## urea (CH4N2O) (space group P-421m)
HSE06+D3 results
cell parameter a: 5.514 angstrom
c-axis lattice parameter: 4.664 angstrom
density ρ: 1.406 g/cc
mean distance to the closest neighbouring atom: 1.074 angstrom
experiment: a = 5.584, c = 4.689 Å (123 K, diffraction)

## rhombohedral CuAgIrBr6 (space group R3), (0001)-plane biaxial strain: +1.2%
r2SCAN+D3(BJ) results
cell parameter a: 6.697 angstrom
c-axis lattice parameter: 17.66 angstrom
density ρ: 6.123 g/cc
mean distance to the closest neighbouring atom: 2.544 angstrom
shortest Cu–neighbor distance in the first coordination shell: 2.627 angstrom
d_max from Cu to its first coordination shell: 2.651 angstrom

## KRuBi2O6 (space group R3), -1.2% biaxial strain in the (0001) plane
GGA-PBEsol results
cell parameter a: 5.697 angstrom
c-axis lattice parameter: 15.88 angstrom
density ρ: 7.300 g/cc
mean distance to the closest neighbouring atom: 2.076 angstrom
shortest Bi–neighbor distance in the first coordination shell: 2.207 angstrom
d_max from Bi to its first coordination shell: 2.466 angstrom

## monoclinic Pd8SbP2 (space group C2/m), (100)-plane biaxial strain: -0.75%
r2SCAN meta-GGA results
cell parameter a: 7.424 angstrom
b lattice parameter: 10.74 angstrom
c-axis lattice parameter: 4.355 angstrom
density ρ: 10.23 g/cc
mean distance to the closest neighbouring atom: 2.407 angstrom
shortest Pd–neighbor distance in the first coordination shell: 2.326 angstrom

## cubic Sc3GeN (space group Pm-3m), under 12 GPa
r2SCAN meta-GGA results
cell parameter a: 4.229 angstrom
density ρ: 4.864 g/cc
mean distance to the closest neighbouring atom: 2.290 angstrom

## monoclinic CuHgF5 (space group C2/m)
GGA-PBEsol results
cell parameter a: 9.958 angstrom
b lattice parameter: 3.840 angstrom
c-axis lattice parameter: 6.411 angstrom
density ρ: 6.230 g/cc
mean distance to the closest neighbouring atom: 1.935 angstrom
β (conventional cell): 128.7 degrees

## InGa3AlSb5 (space group Cm), +1.5% uniaxial strain along [1-100]
r2SCAN meta-GGA results
cell parameter a: 7.741 angstrom
b lattice parameter: 4.386 angstrom
c-axis lattice parameter: 18.15 angstrom
density ρ: 5.230 g/cc
mean distance to the closest neighbouring atom: 2.676 angstrom
shortest In–neighbor distance in the first coordination shell: 2.771 angstrom

## C8H7ClO2Ru (space group P-1), +1% biaxial strain in the (001) plane
r2SCAN+D3(BJ) results
cell parameter a: 6.804 angstrom
b lattice parameter: 7.642 angstrom
c-axis lattice parameter: 9.372 angstrom
density ρ: 2.029 g/cc
mean distance to the closest neighbouring atom: 1.225 angstrom
shortest Ru–neighbor distance in the first coordination shell: 1.861 angstrom